formula	space group	system	method	remark	result	measured
LuVIn	Fmm2	+0.75% biaxial strain in the (010) plane	MACE-MPA-0 (machine-learned potential)	-	energy relative to the unstrained cell 0.920 meV/atom; mean in-plane stress, positive in tension 0.905 GPa	-
HfO8TaTi2	Cmmm	-	TPSS	doubtful	density of states within about 0.4 eV of the Fermi level 0.312 states/eV per atom; spin polarisation near the Fermi level 67.65 %	-
ScTaPd2Sn2	R3m	-	GW (G0W0 from PBEsol)	-	calculated band gap 0.63 eV	-
CoGe2Mn2Ni	P-6m2	-1.5% equibiaxial strain in (0001), other strain components zero	rev-vdW-DF2	-	density of states within about 0.2 eV of the Fermi level 0.785 states/eV per atom; spin polarisation near the Fermi level -19.60 %; largest spin moment on one atom 2.490 μB; energy relative to the unstrained cell 8.500 meV/atom; mean in-plane stress, positive in tension -7.225 GPa	-
indium	I-43d	(001) in-plane biaxial strain of -3%	PET-OMAD-S (machine-learned potential)	-	volume 25.3 Å³/atom	unstrained In (I4/mmm): volume 25.49 Å³/atom (diffraction)
lutetium tantalate	P2/c	-	r2SCAN	doubtful: it includes the strain energy of another functional's geometry	formation energy -3.63 eV/atom	-
CNa6Te	Pmmm	-	PBE	-	density of states within about 0.2 eV of the Fermi level 0.258 states/eV per atom	-
GeSi	Cm	-	LDA	doubtful: it includes the strain energy of another functional's geometry	formation energy 0.01 eV/atom	-
CdZnO2	P3m1	-0.75% uniaxial strain along [0001]	PBEsol	-	lattice constant a 3.396 Å; lattice constant c 16.74 Å; density 6.249 g/cm³; mean distance to the nearest neighbour 2.046 Å; shortest distance from Zn to its first shell of neighbours 1.942 Å; longest distance from Zn to its first shell of neighbours 2.034 Å	-
I2SSb2Se	Pmn21	(001) in-plane biaxial strain of -2%	PBE+D3(BJ)	-	volume 29.2 Å³/atom	-
HgPbSSe	Pmm2	pressurized to 3 GPa	PBE+D3	-	volume 24.0 Å³/atom	-
ZnTa2O6	P42/mnm	-	HSE06@PBE	-	calculated smallest direct gap 4.703 eV	ZnTa2O6 (Pbcn): band gap 4.36 eV
AlAs2Ga3P2	Pm	(001) in-plane biaxial strain of +0.8%	PBE	-	energy relative to the unstrained cell 1.254 meV/atom; mean in-plane stress, positive in tension 1.213 GPa	-
Co6Ge3MgSi3	P-6m2	-	PET-OMat-S (machine-learned potential)	-	elastic constant C44 74.45 GPa	-
4H-silicon carbide	-	initial symmetry P63mc	PBEsol	doubtful: it includes the strain energy of another functional's geometry	formation energy -0.27 eV/atom	formation enthalpy -66.6 kJ/mol (4H)
Cd2SnGeO6	R3	on the lattice of Zn2SnGeO6	SevenNet-l3i5+D3(BJ) (machine-learned potential)	-	elastic constant C44 64.55 GPa	-